G0W0@r2SCAN gives LiScS2 (space group R-3m) a computed direct QP gap (G₀W₀+SOC) of 4.24 eV and a computed G₀W₀+SOC gap difference Eg(direct) − Eg(fundamental) of 1.09 eV.
r2SCANh gives Pb2Ti3O8 (space group C2/m) a formation energy from the elements of -2.7 eV atom⁻¹.
DFT-r2SCAN predicts that TiNiP2 (titanium nickel phosphide) (space group No. 194) has an intermediate-to-maximum principal plasma frequency ratio of 0.84, a solar-weighted absorptance of a planar surface of 45 %, a light transmittance τv of a layer of thickness 200 nm under daylight illumination of 0.00 %, a negative of the ratio of the real to the imaginary part of the permittivity at 555 nm of 0.00, an optical reflectance for 555 nm light of 44 % and a reflectivity difference ΔR between polarisations at λ = 555 nm of 8 points.
r2SCAN+rVV10 predicts that Hg2In2Te (mercury indium telluride) (space group No. 166) has a volume per atom of 28 A^3/atom.
DFT-r2SCAN gives HfZr2C2 (hafnium zirconium carbide) (space group No. 12) a density of 8.27 g/cm3, an E_hull (compound itself excluded from the hull) of 3 meV per atom, a cohesion energy of 7.49 eV atom⁻¹ and a total density of states (TDOS) at EF of 0.37 per eV per atom.
ensemble Monte Carlo (on r2SCAN's valleys corrected by HSE06) predicts that TiGeO4 (space group No. 65) has a peak drift velocity vp of electrons of 1.815 10⁷ cm/s, an electric field to reach 90% of the maximum electron drift velocity of 610 kV/cm, an electron drift mobility in the field direction from Monte Carlo simulation of 150 cm² V⁻¹ s⁻¹, an ensemble-averaged electron energy at a field strength of 100 kV/cm of 0.054 eV, an electron ⟨v⟩ over the first 50 nm travelled at F = 100 kV/cm of 0.84 10⁷ cm/s and a v_drift (electrons, F = 100 kV/cm) of 0.88 10⁷ cm/s.
DFT-HSE06 gives Zn2SiO4 (space group I-42d) (temperature: 300) a phonon thermal conductivity in the direction of highest conductivity at 300 K from HSE06 Boltzmann transport calculations of 12.85 W m-1 K-1, a κL,avg (300 K, isotopically pure, BTE, HSE06) of 12.79 W m-1 K-1, a relative weight of the four-phonon channel in the scattering of phonons that carry heat, from HSE06-based Boltzmann transport at 300 K of 5.7 %, a MFP below which phonons contribute 50% of κ_lat at 300 K (HSE06, BTE) of 105.2 nm, a lattice thermal conductivity κa at 300 K (Boltzmann transport, HSE06 hybrid functional) of 12.29 W m-1 K-1 and a lattice thermal conductivity along the b axis at 300 K from the Boltzmann transport equation with HSE06 of 12.29 W m-1 K-1.
PBE0 predicts that scheelite-type HfGeO4 has a formation energy from the elements of -2.7 eV atom⁻¹.
DFT-r2SCAN gives Ni6GaAs (nickel gallium arsenide) (space group No. 123) a shear modulus G of 89 GPa and a modulus of elasticity of 233 GPa.
the Boltzmann equation for a metal (on r2SCAN's electron-phonon coupling, with PBEsol's spin-orbit correction) predicts that hcp Hf has a r2SCAN electron mean free path at 300 K, including any spin-orbit correction of 5.0 nm, a phonon contribution to the electrical resistivity at 300 K at the r2SCAN level, with any spin-orbit coupling (SOC) correction included of 31.24 μΩ·cm, an electrical resistivity of a square nanowire 8 nm wide at 300 K (r2SCAN, with any SOC correction) of 45.9 μΩ·cm, an electron transport relaxation time τtr at 300 K (Drude model, r2SCAN, incl. any SOC correction) of 9.3 fs, a ρ_max/ρ_min over crystal directions of 1.06 and a phonon-limited resistivity along the most conductive direction at 300 K of 30.04 μΩ·cm.
Meep, on r2SCAN gives ZrTi3N4 (zirconium titanium nitride) (space group No. 65) a photomask dense-line image contrast of 98.9 % and a best focus (BF) difference between two pitches on the photomask of 6.7 nm.
DFT-r2SCAN predicts that a (111) slab of Na2O (sodium oxide) (space group No. 225) has an E_vac − E_VBM of 3.2 eV.
a photodiode's simulation (drift-diffusion, with HSE06's gap and carriers and r2SCAN's spectrum) gives FePS (space group No. 14) an efficiency-bandwidth product of 0.00 GHz.
r2SCAN, with independent particles predicts that YIrGe (yttrium iridium germanide) (space group No. 62) has a 193 nm k value of the film of 1.99, an optical constant n of the film at a wavelength of 193 nm of 2.04 and a thickness for OD 3 at 193 nm of 53 nm.
AMSET without the carriers' screening of phonons (r2SCAN's bands fitted to HSE06's, with spin-orbit coupling) predicts that Ag2GaAlS4 (space group I-4) has a fraction of electron scattering due to polar phonons in the pure crystal at 600 K of 92 %, an n-type power factor anisotropy at 600 K (AMSET, best-axis peak over worst-axis value at the same doping) of 1.0, a peak n-type thermoelectric power factor S²σ at 600 K along the most favorable axis, from AMSET of 4.2 μW/(cm K²), a σ (AMSET, ne = 10¹⁹ cm⁻³, T = 600 K) of 93 S/cm and an AMSET-calculated mobility at 600 K for an electron concentration of 10¹⁹ cm⁻³ of 58 cm² V⁻¹ s⁻¹.
r2SCAN+rVV10 predicts that Cu2ZnSnTe3S (space group Cm) has a formation energy from the elements of -0.3 eV atom⁻¹.
Meep, on r2SCAN predicts that intermetallic Pr2Pt2In (space group No. 127) has a photomask dense-line image contrast of 93.4 % and a best focus (BF) difference between two pitches on the photomask of 9.5 nm.
r2SCAN+U predicts that Zn3MnFe8O16 (zinc manganese iron oxide) (space group No. 115) has a bulk elastic modulus of 181 GPa.
BSE on r2SCAN gives Sr6N3Cl2F (space group No. 164) a X-ray linear dichroism (XLD) at the chlorine K edge of 0.08 Mb and a BSE core-exciton binding energy of the first Cl K-edge peak of -1.7 eV.
anisotropic Eliashberg theory in r2SCAN gives intermetallic Ag3Ga (space group No. 187) a Tc within anisotropic Migdal-Eliashberg theory at the r2SCAN level of 0.6 K.
DFT-r2SCAN predicts that a (10-10) slab of intermetallic Fe7Co (space group No. 166) has a surface energy σ of 2.7 J/m^2.
r2SCAN, from the Fermi surface gives Sc3SnB (space group Pm-3m) an average plasma frequency of 1.53 eV.
r2SCAN+U predicts that CsGdMo2O8 (cesium gadolinium molybdenum oxide) (space group No. 49) has a volume per atom of 16 A^3/atom. In the lab, CsGdMo2O8 (P2/c) shows a volume of 16.25 Å³/atom (300 K, diffraction).
DFT (HSE06) gives V4O7 (vanadium oxide) (space group No. 2) (start: HSE06) a HSE06 band gap before the G0W0 quasiparticle correction of 0.92 eV.
Boltzmann equation in the hybrid HSE06 predicts that Ac2Be2O5 (actinium beryllium oxide) (space group No. 15) has a coherence fraction κC/κL at 300 K (HSE06, BTE) of 19.64 %, a κph anisotropy ratio (max/min, 300 K, HSE06-BTE) of 1.18, a phonon thermal conductivity κph at 300 K in the direction of poorest heat conduction, calculated with HSE06 of 2.47 W m-1 K-1, an average phonon linewidth-to-frequency ratio at 300 K from the Boltzmann transport equation with HSE06 of 3.18 % and an orientationally averaged κph at T = 300 K from the BTE with HSE06 force constants of 2.69 W m-1 K-1.
DFT-r2SCAN predicts that Cr3AlB4 (space group Pmmm) has a light transmittance τv of a layer of thickness 10 nm under daylight illumination of 24 %, a negative of the ratio of the real to the imaginary part of the permittivity at 633 nm of 0.00, an optical reflectance for 633 nm light of 50 %, a reflectivity difference ΔR between polarisations at λ = 633 nm of 3 points, a mean interband contribution to Im ε between 800 and 2500 nm of 44.0 and an average C_abs/V of a small sphere in water (λ = 700–1350 nm) of 4.6 μm² per μm³.
r2SCAN+rVV10 gives TmBO3 (space group Ama2) a density of 6.76 g/cm3 and an E_hull (compound itself excluded from the hull) of 94 meV per atom.
a photodiode's simulation (drift-diffusion, with HSE06's gap and AMSET on r2SCAN's bands) predicts that RaGe4O9 (space group No. 150) has a photodetector bandwidth of 2.80 GHz, an efficiency-bandwidth product of 2.80 GHz, a saturation photocurrent density of 221.8 A/cm² and a QE at 193 nm of 100 %.
DFT-r2SCAN predicts that Gd3BiO3 (gadolinium bismuth oxide) (space group No. 12) has a computed electronic band gap of 0.6 eV.
DFT-r2SCAN gives a (001) slab of intermetallic MnPd6Zn5 (space group No. 65) a surface energy σ of 1.7 J/m^2.
r2SCAN+rVV10 gives Hf2Te3 (hafnium telluride) (space group No. 194) a formation energy from the elements of -0.8 eV atom⁻¹.
DFT-r2SCAN predicts that CdZn4Te5 (cadmium zinc telluride) (space group No. 82) (temperature: 300) has a c-axis phonon thermal conductivity κph at T = 300 K (Boltzmann transport equation, r²SCAN meta-GGA) of 7.61 W m-1 K-1.